When PdNi₃Ge₄ (Pm) is calculated with PET-OMat-S (machine-learned potential), the modulus of rigidity (Hill average) is 47.86 GPa and the Young's modulus (Voigt–Reuss–Hill average) is 127.8 GPa. When ZrTi₂NbN₄ (Cmmm) is calculated with PET-MAD-S 1.6 (machine-learned potential), the modulus of rigidity (Hill average) is 128.7 GPa, the Young's modulus (Voigt–Reuss–Hill average) is 328.0 GPa, the Voigt-Reuss-Hill Poisson ratio ν_VRH is 0.275, the polycrystalline longitudinal sound velocity is 7.931 km s⁻¹, the transverse wave speed cT in a polycrystalline solid is 4.421 km s⁻¹ and the ΘD (elastic) is 667.4 K. We ran PET-OMat-S (machine-learned potential) on Ta₂WC₃ (I4/mmm) and found that its modulus of rigidity (Hill average) is 179.6 GPa, its Young's modulus (Voigt–Reuss–Hill average) is 455.0 GPa, its elastic stiffness constant C11 is 567.2 GPa, its elastic stiffness constant C12 is 256.3 GPa, its elastic stiffness constant C13 is 156.3 GPa and its elastic stiffness constant C33 is 654.0 GPa. When rock-salt SnS is calculated with DFT (PBE), the modulus of rigidity (Hill average) is 30.56 GPa, the Young's modulus (Voigt–Reuss–Hill average) is 77.03 GPa, the elastic stiffness constant C11 is 129.6 GPa, the elastic stiffness constant C12 is 15.59 GPa, the elastic stiffness constant C44 is 19.59 GPa and the Voigt-Reuss-Hill Poisson ratio ν_VRH is 0.260. Experiment gives SnS (Pnma) a shear modulus of 23.1 GPa (at room temperature, from the speeds of sound, on a sintered polycrystal), a Young's modulus of 39.6 GPa (ultrasonic pulse echo) and a Poisson's ratio of 0.251 (polycrystal, 97% dense, ultrasonic longitudinal and transverse speeds).